cobalt [Im$\bar{3}$m]
functional: MEAM (force field)
remark: doubtful: the cell is unstable against strain in DFT
shear modulus (Hill average): 79.22 GPa
Young's modulus (Hill average): 209.6 GPa
Poisson's ratio (Hill average): 0.323
longitudinal speed of sound in a polycrystal: 5.849 km/s
transverse speed of sound in a polycrystal: 2.993 km/s
elastic Debye temperature: 448.0 K
measured: Co (P63/mmc): shear modulus 76.5 GPa, longitudinal speed of sound 5.73 km/s (polycrystal), transverse speed of sound 3000 m/s, Debye temperature 440 K (calorimetric, Debye fit near T = 0.3 theta); Co (hcp, P63/mmc): Young's modulus 207 GPa (average); Co (hexagonal, P63/mmc): Poisson's ratio 0.31

CdHg3Se2Te2 [Pm], -2.4% biaxial strain in the (001) plane
functional: MACE-MPA-0 (machine-learned potential)
volume: 32.8 Å³/atom

PtPd$_{2}$NiGe$_{4}$ (platinum palladium nickel germanide) [Pm], -1.5% biaxial strain in the (001) plane
functional: PET-OMat-S (machine-learned potential)
energy relative to the unstrained cell: 3.856 meV/atom
mean in-plane stress, positive in tension: -2.540 GPa

Ba$_{2}$MnS$_{3}$ (barium manganese sulfide) [P$\bar{6}$]
functional: SevenNet-0 (machine-learned potential)
remark: doubtful: it relaxed to a cell whose proportions differ from the given one's by over 8%
volume: 37.7 Å³/atom
measured: Ba2MnS3 (Pnma): volume 26.93 Å³/atom (diffraction)

cubic gallium antimonide, +2.4% biaxial strain in the (110) plane
functional: LDA
remark: without LO-TO splitting
highest zone-center phonon: 220 cm-1
measured: unstrained GaSb (zinc blende, F-43m): highest zone-centre phonon 225.6 cm⁻¹ (Raman scattering)

lead titanate [Pm$\bar{3}$m]
functional: LDA
remark: doubtful
electron effective mass: 0.62 m_e

intermetallic InCu$_{2}$AuSn$_{2}$ [I4mm], on the lattice of AgCu2AuSn2
functional: PBE
calculated band gap: 0.00 eV

YErV$_{2}$O$_{8}$ (yttrium erbium vanadium oxide) [I$\bar{4}$], -1.5% biaxial strain in the (001) plane
functional: MACE-MPA-0+D3(BJ) (machine-learned potential)
energy relative to the unstrained cell: 4.669 meV/atom
mean in-plane stress, positive in tension: -4.211 GPa